Calculations on Ag₂GaAlO₄ (silver gallium aluminum oxide) (P-3m1) with DFT-PBEsol yield a minimum optical phonon frequency ω_min at the Γ point (imaginary modes negative) of 40.89 cm^-1, a mean κ_lat (T = 300 K) of 27.11 W/(m K), a phonon thermal conductivity perpendicular to the c-axis at room temperature of 27.46 W/(m K), a lattice thermal conductivity κL along c at room temperature of 26.40 W/(m K) and a κl,avg (300 K, no isotope scattering) of 27.51 W/(m K).

Calculations on intermetallic W₇Cu (C2/m) with SevenNet-0 (machine-learned potential) yield a minimum optical phonon frequency ω_min at the Γ point (imaginary modes negative) of 40.76 cm^-1.

Calculations on h-TiAl₂ (under +2.25% shear between [100] and [001]) with DFT (r2SCAN) yield a minimum optical phonon frequency ω_min at the Γ point (imaginary modes negative) of 225.0 cm^-1.

With DFT-PBEsol, we obtain for Cd₂BeSeTe₂ (Imm2) a minimum optical phonon frequency ω_min at the Γ point (imaginary modes negative) of 32.86 cm^-1.

In the lab, unstrained Li2O (Fm-3m) shows an electronic permittivity of 2.68 (infrared reflectivity). In the lab, unstrained Li2O (antifluorite (C1), Fm-3m) shows a refractive index of 1.644 (at 589 nm). With DFT (LDA), we obtain for antifluorite lithium oxide (under +6.75% shear between [001] and [110]) a minimum optical phonon frequency ω_min at the Γ point (imaginary modes negative) of 423.9 cm^-1, a direction-averaged optical dielectric constant of 2.927 and a polarization-averaged long-wavelength refractive index of 1.711.

With PET-OMat-S (machine-learned potential), we obtain for In₃GaAs₃Sb (Pm) (uniaxial [001] strain of +1.5%, laterally clamped) a minimum optical phonon frequency ω_min at the Γ point (imaginary modes negative) of 33.70 cm^-1.

Calculations on intermetallic MoNi₅ (Cmmm) with DFT-PBEsol yield a minimum optical phonon frequency ω_min at the Γ point (imaginary modes negative) of 172.3 cm^-1.

With hybrid DFT (HSE06), we obtain for intermetallic Sc₂RuPt (P4/mmm) a minimum optical phonon frequency ω_min at the Γ point (imaginary modes negative) of 130.6 cm^-1.

With vdW-DF3-opt1, we obtain for TlSe-type InGaTe2 (I4/mcm) (+2% biaxial strain in the (110) plane) (remark: doubtful) a minimum optical phonon frequency ω_min at the Γ point (imaginary modes negative) of -32.77 cm^-1.

With MEAM (force field), we obtain for CoMn3Ni4 (P4/mmm) (+2.4% uniaxial strain along [110], other dimensions held) (remark: not the ground state) a minimum optical phonon frequency ω_min at the Γ point (imaginary modes negative) of 63.51 cm^-1.

With hybrid DFT (HSE06), we obtain for K2Na3H5 (C2/m) a minimum optical phonon frequency ω_min at the Γ point (imaginary modes negative) of 81.38 cm^-1.

With MACE-MPA-0 (machine-learned potential), we obtain for intermetallic Ni₃PdCd₈ (Pm-3m) (same cell size and shape as Ni₃PdIn₈) a minimum optical phonon frequency ω_min at the Γ point (imaginary modes negative) of 64.68 cm^-1.

Calculations on A15 Ta₃Au (under biaxial strain of +1% in the (001) plane, other dimensions fixed) with hybrid DFT (HSE06) yield a minimum optical phonon frequency ω_min at the Γ point (imaginary modes negative) of 74.51 cm^-1.

Experiment gives unstrained SiO2 (amorphous) an electronic permittivity of 2.098 (extrapolated from visible refractive index, refractive index dispersion). Experiment gives unstrained SiO2 (amorphous, fused quartz) a refractive index of 1.46 (visible). With DFT (r2SCAN), we obtain for silica (SiO₂) (C222₁) (under +3.6% shear between [100] and [010]) a minimum optical phonon frequency ω_min at the Γ point (imaginary modes negative) of 54.86 cm^-1, a direction-averaged optical dielectric constant of 2.154 and a polarization-averaged long-wavelength refractive index of 1.468.

Calculations on intermetallic TaW₄Mo (Cmm2) with MACE-MPA-0 (machine-learned potential) yield a minimum optical phonon frequency ω_min at the Γ point (imaginary modes negative) of 60.71 cm^-1.

With DFT-PBEsol, we obtain for MgZrO3 (R-3c) a minimum optical phonon frequency ω_min at the Γ point (imaginary modes negative) of -198.9 cm^-1.